TiMn2O6 (P-31m) | r²SCAN (remark: not the ground state) | hole conductivity effective mass (directional harmonic mean) 1.282 mₑ | maximum local spin moment 2.580 Bohr magnetons
AgAl (Cmme) | r²SCAN | a-axis lattice constant 6.001 angstrom | cell length b 7.956 angstrom | lattice parameter c 5.497 angstrom | density 6.825 g/cm3 | avg. NN distance rNN 2.731 angstrom
Mg3Pd2Ag3 (P-62m) | PBEsol | formation energy -0.4 eV per atom
MgScNiCu (F-43m) | SCAN | electronic DOS in a window of about ±0.2 eV centered on the Fermi energy 0.624 states/eV per atom | Fermi-surface average of vF 5.697 10⁵ m/s
Ni3C (R-3c) | HSEsol | volume per atom 9 Å3/atom
Ca2PbBr6 (C2/m) | r²SCAN+D3(BJ) | volume per atom 34 Å3/atom
Hf2CuIn (P4/mmm) | WC | formation energy -0.2 eV per atom
CuIn2AsTe2 (I-4m2) | BEEF-vdW | lowest optical phonon frequency at Γ (imaginary shown as negative) 42.23 cm⁻¹
Al2BP2As (P3m1) | PBEsol | lowest optical phonon frequency at Γ (imaginary shown as negative) 86.30 cm⁻¹
ZnGa2SeSTe2 (P1) | HSE06 (remark: doubtful: it includes the strain energy of another functional's geometry) | formation energy referenced to the P1 phases of ZnGa2S2Te2 and ZnGa2Se2Te2 0.953 meV/atom
BaPdF6 (Fm-3m) | SevenNet-0 (machine-learned potential) | lowest optical phonon frequency at Γ (imaginary shown as negative) -124.5 cm⁻¹
CoB (Pnma) | r²SCAN | volume per atom 8 Å3/atom [experiment: volume 7.86 Å³/atom (diffraction)]
AgCu (P63/mmc) | PBEsol | formation energy 0.4 eV per atom
Zn3GaAlS6 (R3m) | HSE06+D3(BJ) | volume per atom 19 Å3/atom
LaY3TeSe3At4 (Cm) | r²SCAN+D3(BJ) | density 5.961 g/cm3 | avg. NN distance rNN 3.005 angstrom | average distance from La to its 4 nearest neighbors 2.972 angstrom | average distance from Y to its 4 nearest neighbors 2.909 angstrom
SrCl2 (Pnma) | r²SCAN+D3(BJ) | formation energy -2.9 eV per atom [experiment: SrCl2 (Fm-3m): formation enthalpy -828.7 kJ/mol, or -2.863 eV/atom (298 K, experimental value from the JANAF tables)]
MgZn5O6 (P3m1) | r²SCAN (remark: without LO-TO splitting) | ω_max(Γ) 620 cm⁻¹
SrPbSe2 (R-3m) | PET-OMat-S (machine-learned potential) | B0 43 GPa
MnP-type NiSi, -1% axial strain in the [001] direction | PBEsol | electronic DOS in a window of about ±0.2 eV centered on the Fermi energy 0.245 states/eV per atom | E(ε) − E(0) 0.514 meV/atom | uniaxial stress σ (positive in tension) -1.463 GPa
Pd10ZnAg (C2/m) | MACE-MPA-0 (machine-learned potential) | formation energy -0.1 eV per atom
BaSr2HfSn2O9 (P3m1) | PBEsol | formation energy -2.7 eV per atom
Ti3Pd5 (P4/mmm) | HSE06 | calculated bandgap 0.0 eV
Y2Ni2Te (P-6m2), -1% biaxial strain parallel to (0001) | SevenNet-0 (machine-learned potential) | volume per atom 22 Å3/atom
ordered In0.6Ga0.4N (R3m) | HSE06 | formation energy -0.1 eV per atom
FeRh3Al2 (P4/mmm), -3% uniaxial strain along [100] | optPBE-vdW | electronic DOS in a window of about ±0.2 eV centered on the Fermi energy 0.517 states/eV per atom | spin polarisation of the electronic states near the Fermi level -61.77 % | maximum local spin moment 3.105 Bohr magnetons | E(ε) − E(0) 8.173 meV/atom | uniaxial stress σ (positive in tension) -6.626 GPa
SrMgZn2Ge2 (P-3m1), -1.6% biaxial strain parallel to (0001) | r²SCAN | strain perpendicular to the (0001) plane 1.294 %
RuPd3 (Pm-3m) | BEEF-vdW (remark: without LO-TO splitting) | ω_max(Γ) 208 cm⁻¹
SrCo2In2 (I4/mmm) | HSE06 | lowest optical phonon frequency at Γ (imaginary shown as negative) 68.13 cm⁻¹
Sn5SSe2Te2 (I4mm) | r²SCAN | formation energy -0.3 eV per atom
Zn2GeSiAs4 (I-42m) | PET-OMat-S (machine-learned potential) | B0 62 GPa
InAl2NP2 (P3m1) | HSE06 | calculated Eg (direct) 0.839 eV
InB3N4 (Cm), +0.5% biaxial strain parallel to (001) | PBEsol | volume per atom 9 Å3/atom